{"compound": "ordered In0.75Ga0.25As0.25Sb0.75", "space_group": "#8", "system": "-1.5% uniaxial strain along [100]", "method": "PBEsol", "V/N [Å³/atom]": 31.1}
{"compound": "Ir2Cu3Al3", "space_group": "#187", "method": "PBE", "lattice constant a [angstrom]": 4.225, "c [angstrom]": 7.690, "density ρ [g/cc]": 9.164, "average nearest-neighbour interatomic distance [angstrom]": 2.473, "min. Cu–1NN distance [angstrom]": 2.439, "longest Cu–neighbour distance in the first coordination sphere [angstrom]": 2.747}
{"compound": "ordered GaTe0.25Se0.25S0.5", "space_group": "#156", "method": "PBE+D3", "heat of formation [eV atom⁻¹]": -0.55}
{"compound": "TiMoS2Se2", "space_group": "Pm", "method": "optB88-vdW", "average DOS within approximately ±0.2 eV of the Fermi level [states/eV per atom]": 0.608}
{"compound": "ordered Ga0.5Al0.5P", "space_group": "#156", "system": "on the lattice of GaAlAs2", "method": "LDA", "bulk modulus B0 [GPa]": 52}
{"compound": "ideal beta-cristobalite silica", "method": "PBE+D3(BJ)", "remark": "doubtful", "hole effective mass (harmonic mean over directions) [m0]": 1.329}
{"compound": "ordered Sn0.25Ge0.5Si0.25O2", "space_group": "#35", "method": "revPBE", "remark": "doubtful: it includes the strain energy of another functional's geometry", "heat of formation [eV atom⁻¹]": -1.61}
{"compound": "CoAuIn2", "space_group": "#65", "system": "+3% biaxial strain in the (100) plane", "method": "PBE", "calculated VBM–CBM gap [eV]": 0.00}
{"compound": "TiSSe", "system": "2D form, on the lattice of SnSSe", "method": "PBEsol", "average nearest-neighbour interatomic distance [angstrom]": 2.509, "thickness excluding van der Waals radii [angstrom]": 2.682, "average nearest-neighbor distance at the 6-coordinate Ti site [angstrom]": 2.538}
{"compound": "Li2SrCdSb2", "space_group": "#26", "method": "PET-MAD-S 1.6 (machine-learned potential)", "G_VRH [GPa]": 18.12, "modulus of elasticity (Hill average) [GPa]": 44.31, "Poisson's ratio (Voigt–Reuss–Hill average)": 0.223, "longitudinal wave speed cL in a polycrystal [km s⁻¹]": 3.256, "transverse elastic wave velocity in the polycrystal [km s⁻¹]": 1.945, "θD from the mean sound velocity [K]": 215.2}
{"compound": "AlNbC2", "space_group": "P3m1", "method": "PET-OMat-S (machine-learned potential)", "lowest zone-centre optic mode frequency (negative when imaginary) [cm^-1]": 80.47}
{"compound": "GeVCSn", "space_group": "P3m1", "method": "LDA", "remark": "doubtful", "V/N [Å³/atom]": 17.7}
{"compound": "ordered Mg0.25Zn0.75S", "space_group": "#31", "method": "PBE+D3(BJ)", "calculated VBM–CBM gap [eV]": 2.49, "experiment": "Mg0.25Zn0.75S (alloy, P63mc): band gap 3.95 eV (film, 300 K, optical transmission)"}
{"compound": "hexagonal molybdenum phosphide", "system": "-1% biaxial strain in the (0001) plane", "method": "PBE", "εzz (z normal to the (0001) plane) [%]": 0.638}
{"compound": "TlPbCl2Br", "space_group": "#51", "system": "at 6 GPa", "method": "LDA", "calculated VBM–CBM gap [eV]": 1.09}
{"compound": "Al3B5P8", "space_group": "#156", "method": "PBE+D3(BJ)", "V/N [Å³/atom]": 15.4}
{"compound": "Pd4GeSi", "space_group": "Pmmn", "system": "at 6 GPa", "method": "MACE-MPA-0 (machine-learned potential)", "V/N [Å³/atom]": 14.4}
{"compound": "ordered W0.25Mo0.75Te2", "space_group": "#25", "system": "-0.8% biaxial strain in the (010) plane", "method": "r2SCAN+rVV10", "remark": "doubtful", "electron effective mass m* [m0]": 0.46}
{"compound": "KLaRu2O6", "space_group": "P4/mmm", "method": "SevenNet-l3i5 (machine-learned potential)", "C44 [GPa]": 51.76, "Poisson's ratio (Voigt–Reuss–Hill average)": 0.343, "longitudinal wave speed cL in a polycrystal [km s⁻¹]": 6.272, "transverse elastic wave velocity in the polycrystal [km s⁻¹]": 3.063, "θD from the mean sound velocity [K]": 439.5}
{"compound": "WC-type HfS", "space_group": "P-6m2", "method": "PBEsol", "remark": "doubtful", "average DOS within approximately ±0.2 eV of the Fermi level [states/eV per atom]": 0.069}
{"compound": "WRu3N4", "space_group": "#164", "method": "PET-MAD-S 1.6 (machine-learned potential)", "bulk modulus B0 [GPa]": 209}
{"compound": "Ti3CN2", "space_group": "#12", "method": "PBEsol", "calculated VBM–CBM gap [eV]": 0.00}
{"compound": "Ba3TiO5", "space_group": "#140", "system": "-1% biaxial strain in the (110) plane", "method": "PBE", "remark": "doubtful", "electron effective mass m* [m0]": 1.13}
{"compound": "Sr2Pd2In", "space_group": "#15", "method": "r2SCAN", "min. In–1NN distance [angstrom]": 2.759, "longest In–neighbour distance in the first coordination sphere [angstrom]": 2.779}
{"compound": "Co2Pt5NiSi8", "space_group": "Cm", "system": "+1% uniaxial strain along [100]", "method": "PBEsol", "V/N [Å³/atom]": 13.6}
{"compound": "ordered CdSn0.5Ge0.5O3", "space_group": "#146", "method": "SevenNet-l3i5 (machine-learned potential)", "heat of formation [eV atom⁻¹]": -1.36}
{"compound": "GeSi2N4", "space_group": "#160", "method": "HSE06@PBE", "calculated VBM–CBM gap [eV]": 3.88}
{"compound": "ordered Si0.5Ge0.5", "space_group": "#194", "method": "LDA", "V/N [Å³/atom]": 17.4}
{"compound": "ScBN2", "space_group": "#156", "method": "MACE-MPA-0 (machine-learned potential)", "remark": "doubtful: the cell is unstable against strain in DFT", "C11 [GPa]": 167.5, "C12 [GPa]": 218.1, "C13 [GPa]": 139.1, "C33 [GPa]": 341.2, "C44 [GPa]": -33.08}
{"compound": "ordered CuCoAs0.5Sb0.5", "space_group": "#99", "system": "+1.5% uniaxial strain along [110], other dimensions held", "method": "PBEsol", "magnetization M [μ_B/atom]": 0.02}
{"compound": "AlB3P4", "space_group": "#215", "system": "+1% uniaxial strain along [111]", "method": "B3PW91", "calculated direct gap Eg,dir [eV]": 2.208}
{"compound": "MgZrCSe", "space_group": "#156", "method": "PBEsol", "electron effective mass m* [m0]": 0.89}